Q: What does TPSS give for rock-salt EuS [Fm-3m] (uniaxially strained by -1.6% along [111])?
A: The magnetic moment is 3.47 μB per atom.
Experiment gives unstrained EuS (rock-salt, Fm-3m) a saturation moment per atom of 3.44 μB.

Task: estimate the PBE result for clinopyroxene NaTiSi2O6 (uniaxially strained by -1.5% along [100]).
Answer: lattice constant a 9.783 Å, lattice constant b 8.889 Å, lattice constant c 5.308 Å, density 3.335 g/cm³, mean distance to the nearest neighbour 1.744 Å and shortest distance from Ti to its first shell of neighbours 1.993 Å
Experimentally, NaTiSi2O6 (C2/c) has a = 9.692, b = 8.874, c = 5.301 Å (single crystal, single-crystal X-ray diffraction, on the paper's own axes).

Task: estimate the PBE result for Mn1 Se1 Te3 Zn3 [Amm2] (at 4 GPa).
Answer: magnetic moment 0.62 μB per atom

Q: What does PBEsol give for ordered NiGe0.25Si0.75 [Pmc2_1]?
A: The formation energy is -0.53 eV per atom.

Q: What does HSE06@PBE give for alpha-Si3N4 [P31c] (-3.6% biaxial strain in the (0001) plane, other dimensions held)?
A: The calculated smallest direct gap is 6.663 eV.
When unstrained Si3N4 (P31c) is measured, the optical gap is 5.6 eV (powder, diffuse reflectance edge).

Q: What does PBEsol give for ordered In0.125Ga0.625Al0.25N [I-4m2] ((001) biaxial strain, ε = +1%)?
A: The lattice constant a is 6.470 Å, the lattice constant c is 8.958 Å, the density is 5.575 g/cm³, the mean distance to the nearest neighbour is 1.931 Å, the shortest distance from N to its first shell of neighbours is 1.886 Å and the longest distance from N to its first shell of neighbours is 2.094 Å.

Task: estimate the PET-OMAD-S+D3(BJ) (machine-learned potential) result for ordered AlP0.5As0.5 [P3m1].
Answer: shear modulus (Hill average) 37.71 GPa, Young's modulus (Hill average) 98.23 GPa, elastic constant C11 139.8 GPa, elastic constant C12 66.22 GPa, elastic constant C13 44.06 GPa and elastic constant C33 158.1 GPa

Q: What does revPBE give for Ti3Zr2N5 [R-3m] (remark: doubtful: it includes the strain energy of another functional's geometry)?
A: The formation energy is -1.71 eV per atom.

Q: What does r2SCAN give for C1 Hf1 In1 Mg1 [P-6m2]?
A: The volume is 17.9 Å³ per atom.

Q: What does PET-OMAD-S (machine-learned potential) give for Mo1 N2 Ti3 [Imm2] ((001) biaxial strain, ε = -3%)?
A: The energy relative to the unstrained cell is 31.07 meV/atom and the mean in-plane stress, positive in tension is -14.55 GPa.

Task: estimate the PET-OMat-S (machine-learned potential) result for Se2 Ti1 W1 [P-3m1].
Answer: lowest optical phonon at the zone centre (negative if imaginary) 121.3 cm⁻¹

Task: estimate the r2SCAN result for Cd2 Se3 Zn1 [Imm2] (constrained to the Cd2ZnS3 lattice).
Answer: calculated smallest direct gap 1.556 eV
Measurements on unstrained Cd2 Se3 Zn1 (alloy, P63mc) find a band gap of 1.99 eV (295 K, photoluminescence).

Task: estimate the PET-OMAD-S (machine-learned potential) result for Ga1 Li3 Sr1 Te4 [P-43m].
Answer: bulk modulus 31 GPa

Task: estimate the rev-vdW-DF2 result for CsSnBrI2 perovskite [P4/mmm] (+1.5% (001) biaxial strain, out-of-plane dimension fixed) (remark: doubtful).
Answer: energy relative to the unstrained cell 2.872 meV/atom

Task: estimate the PBE result for IrCu3Al8 [C222] (+3% biaxial strain in the (001) plane, other dimensions held) (remark: doubtful).
Answer: energy relative to the unstrained cell 19.95 meV/atom

Task: estimate the PBEsol result for ReCoGe2 [P21].
Answer: formation energy -0.07 eV per atom

Task: estimate the PBEsol result for a freestanding sheet of Sb2 Se1 Te2 (-3% in-plane biaxial strain).
Answer: mean distance to the nearest neighbour 2.910 Å, height between the outermost atoms 7.446 Å, shortest distance from Se to its first shell of neighbours 2.777 Å and longest distance from Se to its first shell of neighbours 2.777 Å

Q: What does GFN1-xTB (tight binding) give for ordered In0.5Ga0.5N [Cm] (uniaxially strained by -0.8% along [100])?
A: The energy relative to the unstrained cell is 0.272 meV/atom and the uniaxial stress, positive in tension is -0.770 GPa.

Q: What does r2SCAN+D3(BJ) give for Cs3NbO8 [I-42m]?
A: The calculated smallest direct gap is 3.540 eV.

Q: What does r2SCAN give for MgCdSeTe [Pmm2]?
A: The electron effective mass is 0.16 electron masses.

Task: estimate the MACE-MPA-0 (machine-learned potential) result for BaCa2PbS [P4/mmm].
Answer: elastic constant C44 7.90 GPa

Q: What does r2SCAN give for VTa2NbS8 [Pmmm] (-2% biaxial strain in the (001) plane)?
A: The density of states within about 0.4 eV of the Fermi level is 0.428 states/eV per atom, the spin polarisation near the Fermi level is 23.05 % and the largest spin moment on one atom is 1.476 μB.

Q: What does PBEsol give for ordered Hf0.5Zr0.25Ti0.25O2 [C222]?
A: The lattice constant a is 5.552 Å, the lattice constant b is 10.32 Å, the lattice constant c is 5.561 Å, the density is 6.507 g/cm³, the mean distance to the nearest neighbour is 2.000 Å and the shortest distance from Ti to its first shell of neighbours is 1.952 Å.

Task: estimate the r2SCAN result for Sn2CGe [P3m1].
Answer: density of states within about 0.2 eV of the Fermi level 0.133 states/eV per atom

Task: estimate the SevenNet-0 (machine-learned potential) result for O2 Pb1 Se1 Ti1 [P4/mmm] (remark: without LO-TO splitting).
Answer: highest zone-center phonon 334 cm⁻¹

Q: What does PBEsol give for ordered PbZr0.5Ti0.5O3 [Pmm2] ((010) biaxial strain, ε = +1.5%)?
A: The longest distance from Pb to its first shell of neighbours is 2.915 Å and the strain normal to the (010) plane is -1.020 %.

Q: What does PBEsol give for a freestanding sheet of Mo1 Re1 S4?
A: The work function is 4.54 eV.

Task: estimate the PBE result for alpha-GaPO4 (+2% (0001) biaxial strain, out-of-plane dimension fixed).
Answer: energy relative to the unstrained cell 1.931 meV/atom and mean in-plane stress, positive in tension 1.509 GPa

Q: What does SevenNet-0 (machine-learned potential) give for SnGeSb4Se8 [Cm]?
A: The formation energy is -0.23 eV per atom.

Q: What does r2SCAN give for Fe1 Pd1 Pt2 [Pmmm]?
A: The density of states within about 0.2 eV of the Fermi level is 0.633 states/eV per atom, the mean Fermi velocity is 4.885 10⁵ m/s, the spin polarisation near the Fermi level is -32.22 % and the largest spin moment on one atom is 3.517 μB.

Task: estimate the PBE result for ordered Sn0.25Si0.25Ge0.5 [P3m1] (under uniaxial strain of +3% in the [1-100] direction, other dimensions fixed).
Answer: energy relative to the unstrained cell 7.363 meV/atom and uniaxial stress, positive in tension 3.010 GPa

Task: estimate the PET-OMat-S (machine-learned potential) result for delafossite CuInO2 [R-3m] (-2% biaxial strain in the (0001) plane).
Answer: energy relative to the unstrained cell 6.401 meV/atom and mean in-plane stress, positive in tension -3.675 GPa